Calculated properties

## La₂CsI₄Cl (space group I4/mcm)
HSE06+D3 results
volume: 35.4 Å³/atom

## ScCs₂IBr₆ (space group Fm3̄m), ISPIN = 1
r2SCAN+rVV10 results
density: 3.86 g/cm³
cohesive energy: 3.05 eV/atom
states at Fermi level: 1.005 per eV per atom

## CuK₅As₂ (space group P6₃/mmc)
r2SCAN+rVV10 results
density: 2.60 g/cm³
energy above competing phases: -3 meV/atom
cohesive energy: 2.32 eV/atom

## SnMnLi₂S₄ (space group Pc)
PBE results
largest atomic moment: 4.01 μB
magnetisation: 0.00 T
lead of parallel spins over the best other order: -15 meV per magnetic atom

## Pd3BrCl5 (space group Cm)
r2SCAN+rVV10 results
formation energy: -0.62 eV/atom

## potassium hexafluorobromate(V) (space group R3̄m)
PBE0 results
computed band gap: 6.01 eV

## PtIrW (space group Pnma)
r²SCAN results
volume: 14.9 Å³/atom

## GeAs2Te4 (space group R-3m)
PBE results
volume: 29.1 Å³/atom

## Ag₂Cs₂F₉ (space group P422)
r²SCAN results
largest atomic moment: 0.40 μB
magnetisation: 0.00 T
lead of parallel spins over the best other order: -2 meV per magnetic atom

## Pa₂RbCsS₆ (space group P2₁/m)
HSE06 results
computed least direct gap: 2.78 eV

## ThFeI₄Br₂ (space group C2/m)
r2SCAN+U results
density: 4.16 g/cm³
energy above competing phases: 56 meV/atom

## α-NaFeO2-type SrHfN2 (space group R-3m)
r2SCAN+rVV10 results
magnetic moment: 0.00 μB/atom

## potassium lanthanum sulfide (space group R3̄m)
r²SCAN results
volume: 29.2 Å³/atom
lab value: volume = 28.79 Å³/atom (300 K, diffraction)

## CoFeF6 (space group P21/c)
r2SCAN+U fit to orders results
magnon bandwidth by the fit to orders: 77 meV
Curie-Weiss temperature by the fit to orders: -568 K
magnon speed by the fit to orders: 21.5 km/s
mean-field Néel temperature by the fit to orders: 551 K

## Mn₂Na₃O₅ (space group P1̄)
r2SCAN+U results
formation energy: -1.94 eV/atom

## Mn2FePd3Sb3 (space group Imm2)
r²SCAN results
computed band gap: 0.00 eV

## Co₂Re₃MoP₃ (space group Amm2), ISPIN = 1
r²SCAN results
formation energy: -0.30 eV/atom

## NaMoSi2O6 (space group P-1)
HSE06 results
computed band gap: 3.93 eV

## FeAgSe₂ (space group Pna2₁)
r2SCAN+rVV10 results
formation energy: -0.28 eV/atom

## FeNaK₃Cl₆ (space group C2/m)
r2SCAN+U+rVV10 results
volume: 38.5 Å³/atom
lab value: FeNaK3Cl6 (R-3c): volume = 26.34 Å³/atom (293 K, diffraction)

## TlAuGd (space group F4̄3m)
r²SCAN results
bulk modulus: 73 GPa

## InCaKAs₂ (space group I4̄m2)
HSEsol results
computed least direct gap: 1.11 eV
density: 3.86 g/cm³
energy above competing phases: 101 meV/atom

## PaMnF₆ (space group Fm3̄m), temperature: 300
PET-OMat, anharmonic (SCPH), static frequency at 300 K (on a structure that the potential relaxed and DFT didn't) results
static frequency of the lowest optical mode at Γ at 300 K by SCPH in a learned potential: 31 cm⁻¹

## MnSr₂Ge₂O₆N (space group P4̄2₁m)
r²SCAN results
magnetic moment: 0.00 μB/atom

## ScOs2Sb (space group Fm-3m)
r2SCAN+rVV10 results
computed band gap: 0.00 eV

## zirconium(III) chloride (space group P6₃22)
r2SCAN+rVV10 results
formation energy: -2.01 eV/atom
lab value: ZrCl3 (phase not stated): formation enthalpy = -179 kcal/mol (single crystal, 298.15 K)

## PbB2O3F2 (space group P21)
HSE06 results
computed band gap: 6.06 eV

## Rb2TiI6 (space group Fm-3m)
r2SCAN+rVV10, from the elastic constants results
longitudinal sound speed of a polycrystal: 2.34 km/s
shear sound speed of a polycrystal: 1.26 km/s
Debye temperature from the elastic constants: 120 K

## Sc2ClF5 (space group Amm2)
r2SCAN+rVV10 results
volume: 19.8 Å³/atom

## ThLiGe (space group I4/mmm)
r²SCAN results
computed band gap: 0.00 eV

## rubidium(I) oxide (space group P3̄m1)
r2SCAN+rVV10 results
volume: 25.9 Å³/atom
lab value: Rb2O (Fm-3m): volume = 25.52 Å³/atom (diffraction)

## Th₃Bi₂O₇Se₂ (space group P3̄m1)
a Pourbaix diagram (r2SCAN+rVV10, with tabulated energies of ions and oxides) results
largest share of its atoms other than O and H that dissolve or leave as gas at pH 7 from −0.7 to 0.7 V: 29 %
volume of the solids with oxygen that it turns into where it is least stable at pH 7 from −0.7 to 0.7 V, over its own: 0.5
largest driving force to decompose in water at pH 7 from −0.7 to 0.7 V: 0.36 eV per atom